Computed values

HSE06 gives BaCuNiF6 in No. 5 a magnetic moment per atom of 0.33 μB/atom.

PBEsol gives CePdAs2 in No. 129 an average DOS within approximately ±0.2 eV of the Fermi level of 0.927 states/eV per atom, a Voigt–Reuss–Hill shear modulus of 52.12 GPa, a Young's modulus (Voigt–Reuss–Hill average) of 134.6 GPa, an elastic tensor component C11 of 176.9 GPa, an elastic tensor component C12 of 86.24 GPa and an elastic tensor component C13 of 72.51 GPa.

r²SCAN gives titanium monotelluride in No. 187 a formation energy from the elements of -0.72 eV atom⁻¹.

PBEsol predicts that Fe3Co3Ni in No. 107 (biaxial ε_∥ = -2.4%, (110) plane) has a V/N of 10.6 Å3/atom.

PBEsol predicts that MgZn7O8 in Cm has a V/N of 11.9 Å3/atom.

r2SCAN+rVV10 predicts that alpha-molybdenum trioxide (+2.4% (010) biaxial strain, out-of-plane dimension fixed) has a mean nearest-neighbour (NN) spacing of 1.759 Å, a shortest O nearest-neighbour distance of 1.675 Å and a maximum first-shell bond length around oxygen of 1.948 Å.

HSE06 gives MnRhP in P-62m a theoretical bandgap energy of 0.00 eV.

MACE-MPA-0 (machine-learned potential) gives cadmium pyrotantalate in No. 12 a V/N of 16.3 Å3/atom. As measured, Cd2Ta2O7 (Fd-3m) has a volume of 12.71 Å³/atom (diffraction).